Simulation summary

Within r²SCAN, HgHfN2 (R-3m) is found to have a computed smallest direct gap of 1.874 eV.
Within PBEsol, LaScAsTe (R3m, no. 160) is found to have a mean atomic volume of 26.1 Å³ per atom.
Within PET-OMat-S (machine-learned potential), Hg₂Cd₃S₃Te₂ (R3m, no. 160) is found to have an elastic stiffness coefficient c44 of 10.24 GPa, a Poisson's ratio (Voigt–Reuss–Hill average) of 0.360, a longitudinal acoustic velocity (polycrystalline average) of 3.170 km s⁻¹, a polycrystalline shear wave velocity of 1.484 km s⁻¹ and an elastic Debye temperature θD of 159.5 K.
Within PET-OMAD-S (machine-learned potential), VRu₂Zn (P4/mmm, no. 123) (pressure: 8 GPa) is found to have a lowest zone-center optical phonon frequency (negative if imaginary) of 151.9 1/cm.
1T-tantalum(IV) selenide (P-3m1, no. 164) was studied in vdW-DF3-opt2, where its average DOS within approximately ±0.2 eV of the Fermi level equals 0.512 states/eV per atom and its mean Fermi speed equals 5.354 10⁵ m/s.
L12 Ni3Sn (Pm-3m) (+1.6% uniaxial strain along [001]) was studied in LDA, where its mean atomic volume equals 12.1 Å³ per atom. Experiment gives unstrained Ni3Sn (Pm-3m) a volume of 13.03 Å³/atom (diffraction).
Cu2HgSiSTe2Se (Cm) (+1.2% shear strain between [001] and [010]) was studied in SOGGA, where its lowest zone-center optical phonon frequency (negative if imaginary) equals 20.47 1/cm.
Within HSE06, BaMgIn3 (I-4m2) (+1% biaxial strain in the (001) plane, other dimensions held) is found to have a computed bandgap of 0.00 eV.
Within PBEsol, Zn3Al (Pm-3m) is found to have a mean atomic volume of 14.7 Å³ per atom.
Within PBEsol, Y₄AsBiSb₂ (Cmmm, no. 65) ((001) biaxial strain, ε = -1.2%) (remark: without LO-TO splitting) is found to have a highest optical phonon frequency at Γ of 197 1/cm.
Mg₂Ga₃ (R-3m, no. 166) was studied in PBEsol, where its mean atomic volume equals 18.7 Å³ per atom.
Within r²SCAN, In₃B₂AsSb₄ (R3m, no. 160) is found to have a mass density of 5.749 g/cc, an average nearest-neighbor distance of 2.452 Å, a lattice parameter along the a axis of 4.190 Å, a length of lattice vector c of 52.89 Å and an average B-site bond length (4 nearest neighbors) of 2.429 Å.
Within PBEsol, AgLaCu (P4/nmm) (on the lattice of MgLaCu) is found to have an intrinsic resistivity at 300 K of 44.8 micro-ohm cm.
Within HISS, Co3Si (Pm-3m) (+0.75% biaxial strain in the (111) plane) is found to have a computed bandgap of 0.00 eV. When unstrained Co3Si (phase not stated) is measured, the band gap is 0 eV (metallic, no gap).
Within PBEsol, Sn2BiSbSe5 (Cm) is found to have a formation energy from the elements of -0.34 eV per atom.
Within PBEsol, HgI₃ (C2, no. 5) (remark: doubtful) is found to have a length of lattice vector c of 9.194 Å.
LaCoPoO₆ (P312, no. 149) was studied in PBEsol+U, where its average electron effective mass equals 0.92 mₑ.
BaAg₂Ge₂ (I4/mmm, no. 139) was studied in HSE06, where its formation energy from the elements equals -0.34 eV per atom.
Within LDA, CaRu2S4O2 (C2) is found to have a computed bandgap of 0.00 eV.
Within r²SCAN, RuNiSi₂ (P4mm, no. 99) is found to have a basal-plane ρλ of 22.76 10⁻¹⁶ Ω m² and a ρλ along the c-axis of 19.66 10⁻¹⁶ Ω m².
Li₂BaCaAs₂ (P-3m1, no. 164) was studied in r2SCAN+SOC, where its hole eff. mass (directional harmonic avg.) equals 0.231 mₑ.
ordered Sr₀.₅Ca₀.₅F₂ (Cmmm, no. 65) was studied in GW (G₀W₀@r2SCAN), where its computed bandgap equals 10.32 eV.
Ba₂FeSbO₆ (Fm-3m, no. 225) was studied in HSE06 (remark: not the ground state), where its computed bandgap equals 2.95 eV.
AgCuIn₂Te₄ (I-4, no. 82) (pressure: 4 GPa) was studied in HSE06 (remark: without LO-TO splitting), where its highest optical phonon frequency at Γ equals 194 1/cm.